First-principles data

We ran optB88-vdW on Cd3Zn2Se4Te [No. 160] and found that its atomic volume is 28.7 A^3/atom. We ran GGA-PBEsol on YCuGe [P-6m2] and found that its atomic volume is 18.5 A^3/atom. We ran GGA-PBEsol on CoCu5Pd3 [No. 44] (at p = 20 GPa) and found that its atomic volume is 11.4 A^3/atom. We ran HSE on BaSrO2 [No. 123] and found that its atomic volume is 19.3 A^3/atom. We ran EAM (force field) on Pd3Au [No. 65] and found that its atomic volume is 15.3 A^3/atom. We ran HISS+SOC on ScZr4TiSi4 [No. 83] and found that its atomic volume is 18.0 A^3/atom. When zinc metasilicate [No. 155] (-1.5% biaxial strain parallel to (0001)) is calculated with rigid-ion Morse (force field), the atomic volume is 8.8 A^3/atom. Experimentally, unstrained ZnSiO3 (C2/c) has a volume of 11.05 Å³/atom (diffraction). We ran HSE on Al7P4Sb3 [R3] (-2% biaxial strain in the (11-20) plane) and found that its atomic volume is 23.2 A^3/atom. We ran BEEF-vdW on YSn3N4 [P63/mmc] and found that its atomic volume is 15.1 A^3/atom. When La2CoSiGe [No. 8] (-1.6% uniaxial deformation along [100]) is calculated with GGA-PBEsol, the atomic volume is 21.7 A^3/atom. We ran MS2 on Au3AgIn5 [No. 119] and found that its atomic volume is 22.4 A^3/atom. When Cu2Co2In3Sn [No. 25] is calculated with GGA-PBEsol, the atomic volume is 16.5 A^3/atom. We ran SevenNet-0+D3(BJ) (machine-learned potential) on Ce2HfO6 [No. 164] (-3% uniaxial deformation along [0001]) and found that its atomic volume is 12.3 A^3/atom. We ran r²SCAN on HgGa4As4S [R3m] (+2.4% biaxial strain in the (10-10) plane) and found that its atomic volume is 24.1 A^3/atom. We ran OFR2 on URu2Si2 [No. 139] (remark: not the ground state; doubtful) and found that its atomic volume is 16.2 A^3/atom. As measured, it has a volume of 16.37 Å³/atom (diffraction). When potassium tantalate [No. 221] (-1% biaxial strain parallel to (110)) is calculated with r²SCAN, the atomic volume is 12.6 A^3/atom. When unstrained KTaO3 (Pm-3m) is measured, the volume is 12.69 Å³/atom (298 K, diffraction).